Simulation summary

* InB₃P₄ in P4̄3m: GGA-PBEsol longitudinal speed of sound in a polycrystal 7.751 km/s, transverse speed of sound in a polycrystal 4.550 km/s, elastic Debye temperature 614.4 K
* wurtzite BP in P63mc: GGA-PBEsol lattice constant a 3.183 Å, lattice constant c 5.280 Å, density 2.996 g/cm³, mean distance to the nearest neighbour 1.954 Å, shortest distance from B to its first shell of neighbours 1.954 Å, longest distance from B to its first shell of neighbours 1.975 Å [lab value: BP (cubic, F-43m): density 2.97 g/cm³]
* cubic LuH₂: GGA-PBEsol volume 10.2 Å³ per atom [lab value: volume 10.62 Å³/atom (diffraction)]
* ZnSe, ε_biax = +2% in the (111) plane: PET-OMat-S+D3(BJ) (machine-learned potential) (remark: without LO-TO splitting) highest zone-center phonon frequency 204 cm⁻¹ [lab value: unstrained ZnSe (zincblende, F-43m): highest zone-centre phonon 207 cm⁻¹ (Raman scattering)]
* AlAs: r²SCAN volume 22.9 Å³ per atom [lab value: volume 22.67 Å³/atom (diffraction)]
* Ga₂SbP in P4̄m2: DFT-LDA volume 23.5 Å³ per atom
* VMo₂B₆ in R3̄m: revPBE (remark: doubtful: it includes the strain energy of another functional's geometry) formation energy -0.45 eV per atom
* rock-salt RbBr in Fm3̄m, at p = 3 GPa: HSE06@PBE calculated band gap 5.88 eV [lab value: RbBr (Fm-3m) at ambient pressure: band gap 7.5 eV (at an uncertain temperature)]